{"formula": "CaMg4Au2", "sg": "P42/mnm", "case": "(001) surface, 11.1 Å film", "xc": "GGA-PBEsol", "WF [eV]": 3.71}
{"formula": "Ag2H2OFI", "sg": "P21", "xc": "evGW0@r2SCAN", "calculated width of the largest electronic gap close to EF [eV]": 2.699, "calculated HOMO-LUMO gap [eV]": 2.699}
{"formula": "F6PbPd", "sg": "R-3m, rhombohedral", "xc": "HSE", "atomic volume [Å3/atom]": 13.7}
{"formula": "NaCl-type AsNp", "xc": "GGA-PBEsol", "length of lattice vector a [Å]": 5.719, "ρ_calc [g cm⁻³]": 11.08, "mean nearest-neighbour distance [Å]": 2.859, "minimum nearest-neighbour distance [Å]": 2.859, "experiment": "a = 5.838 Å (300 K)"}
{"formula": "ordered Ga0.4Al0.6As0.2Sb0.8", "sg": "Cm, monoclinic", "xc": "PET-OMat-S (machine-learned potential)", "atomic volume [Å3/atom]": 28.8}
{"formula": "Ba2GeO4 (001) surface", "sg": "I4/mmm, tetragonal", "case": "slab thickness = 19.4 Å", "xc": "WC", "remark": "doubtful", "calculated bandgap energy [eV]": 2.49}
{"formula": "CHf2N", "sg": "I41/amd, tetragonal", "case": "O at the N position, substitution level 1/8", "xc": "r2SCAN+D3(BJ)", "density of states within about 0.4 eV of the Fermi energy [states/eV per atom]": 0.213}
{"formula": "ordered PbS0.6Te0.4 (010) surface", "sg": "R-3m, rhombohedral", "case": "slab thickness = 8.7 Å", "xc": "HSE", "remark": "doubtful: it includes the strain energy of another functional's geometry", "surface energy per unit area [J/m²]": 0.20}
{"formula": "IrCo2Al4", "sg": "R-3m", "case": "(0001) surface, 12.9 Å film", "xc": "r2SCAN+rVV10", "WF [eV]": 4.63}
{"formula": "Ag3RbSe2 (110) surface", "sg": "C2/m, monoclinic", "case": "slab thickness = 8.3 Å", "xc": "SCAN+rVV10", "IP [eV]": 4.38}
{"formula": "Zn2SeTe", "sg": "Cm", "case": "(010) surface, 6.2 Å film", "xc": "r2SCAN+D4", "electron affinity [eV]": 3.44}
{"formula": "Cu6PdPt5 (001) surface", "sg": "P2/m, monoclinic", "case": "slab thickness = 6.5 Å", "xc": "GGA-PBEsol", "WF [eV]": 5.45}
{"formula": "ordered Zr0.5Ti0.5Sb", "sg": "P21, monoclinic", "case": "neutral Zr vacancy, 32-site supercell", "xc": "HSE", "density of states within about 0.4 eV of the Fermi energy [states/eV per atom]": 0.458}
{"formula": "C3Mg2 (001) surface", "sg": "Pnnm, orthorhombic", "case": "slab thickness = 9.3 Å", "xc": "MS-PBEl", "IP [eV]": 3.50}
{"formula": "W4MoS6Te4", "sg": "Cm", "case": "sheet, 1 layer", "xc": "MS0", "remark": "doubtful: it includes the strain energy of another functional's geometry", "heat of formation [eV atom⁻¹]": -0.49}
{"formula": "Co5MoTi6 (001) surface", "sg": "Immm, orthorhombic", "case": "slab thickness = 18.8 Å", "xc": "r²SCAN", "remark": "doubtful", "magnetization M [μ_B/atom]": 0.18}
{"formula": "GaTi2 (001) surface", "sg": "Cmcm, orthorhombic", "case": "slab thickness = 11.3 Å", "xc": "HSE", "calculated bandgap energy [eV]": 0.00}
{"formula": "PdTl2 (101) surface", "sg": "I4/mcm, tetragonal", "case": "slab thickness = 8.7 Å", "xc": "HSEsol+SOC", "remark": "doubtful: it includes the strain energy of another functional's geometry", "surface energy per unit area [J/m²]": 0.67}
{"formula": "Ga2PSb", "sg": "I-42d", "case": "S substituting for P, 1 in 10", "xc": "rev-vdW-DF2", "remark": "doubtful: it includes the strain energy of another functional's geometry", "substitutional energy [eV]": 0.21}
{"formula": "IrRuScTa", "sg": "F-43m, cubic", "case": "neutral Sc vacancy, relative to the pure elements, supercell of 32 atoms", "xc": "LDA", "remark": "doubtful: it includes the strain energy of another functional's geometry", "defect formation energy [eV]": 2.81}
{"formula": "BIr4Mg2Sc2 (101) surface", "sg": "I4/mmm, tetragonal", "case": "slab thickness = 14.0 Å", "xc": "SevenNet-0 (machine-learned potential)", "surface energy per unit area [J/m²]": 1.36}
{"formula": "FGaS", "sg": "Pnnm, orthorhombic", "case": "nanosheet, 1L", "xc": "HISS", "IP [eV]": 9.86}
{"formula": "SrMg5In2", "sg": "Immm", "case": "(010) surface, 13.0 Å film", "xc": "GGA-PBEsol", "WF [eV]": 3.41}
{"formula": "Co2CuNi", "sg": "R3m, rhombohedral", "xc": "HSE", "calculated bandgap energy [eV]": 0.00}
{"formula": "TeZn", "sg": "R-3m, rhombohedral", "xc": "r2SCAN+D3(BJ)", "atomic volume [Å3/atom]": 28.0, "experiment": "TeZn (F-43m): volume 28.22 Å³/atom (diffraction)"}
{"formula": "CoSn2", "case": "(100) film, about 13 Å thick, with Ge for the outermost Sn", "xc": "HSE12s", "density of states within about 0.2 eV of the Fermi energy [states/eV per atom]": 0.423}
{"formula": "BiMnSe3 (100) surface", "sg": "P21/m, monoclinic", "case": "slab thickness = 12.0 Å", "xc": "HSE", "density of states within about 0.2 eV of the Fermi energy [states/eV per atom]": 0.200, "DOS spin polarization near EF [%]": 100, "largest atomic spin magnetic moment [Bohr magnetons]": 4.117}
{"formula": "Ag9Ga2Sn", "sg": "P4/mmm, tetragonal", "case": "neutral Ag vacancy (site 4 of 4), 24-site supercell", "xc": "OFR2", "remark": "doubtful", "density of states within about 0.4 eV of the Fermi energy [states/eV per atom]": 0.363}
{"formula": "GeO6Ti2 (001) surface", "sg": "P42/mnm, tetragonal", "case": "slab thickness = 8.8 Å", "xc": "r²SCAN", "electron affinity [eV]": 4.70}
{"formula": "CaMgPd (010) surface", "sg": "Pnma, orthorhombic", "case": "slab thickness = 8.6 Å", "xc": "HSE", "remark": "doubtful", "density of states within about 0.2 eV of the Fermi energy [states/eV per atom]": 0.402}
{"formula": "Bi2In2Sb2Te9", "sg": "C2/m, monoclinic", "case": "nanosheet, 1L", "xc": "HSE06+D3(BJ)", "electron affinity [eV]": 4.65}
{"formula": "AgGa2Pd6", "sg": "Fmmm, orthorhombic", "xc": "r²SCAN", "density of states within about 0.4 eV of the Fermi energy [states/eV per atom]": 0.341, "G_VRH [GPa]": 45.05, "Young's modulus E in the Hill approximation [GPa]": 123.6, "Poisson's ratio (Hill)": 0.372, "polycrystalline longitudinal sound velocity [km/s]": 4.492, "transverse acoustic velocity vT in polycrystalline form [km/s]": 2.029}